We ran MACE-MPA-0 (machine-learned potential) on RhAu2Zn3 (P4/mmm) (remark: without LO-TO splitting) and found that its top optical phonon is 176 cm-1.
We ran PET-OMat-S (machine-learned potential) on Ti4Y4Si3Ge (I4mm) (remark: without LO-TO splitting) and found that its top optical phonon is 295 cm-1.
We ran SevenNet-l3i5 (machine-learned potential) on SnO2 (Pbca) (+1% biaxial strain in the (001) plane) (remark: without LO-TO splitting) and found that its top optical phonon is 640 cm-1. When unstrained SnO2 (rutile, P42/mnm) is measured, the highest zone-centre phonon is 779.2 cm⁻¹ (powder, Raman).
We ran DFT (PBEsol) on HfSe (P-6m2) (remark: without LO-TO splitting) and found that its top optical phonon is 218 cm-1.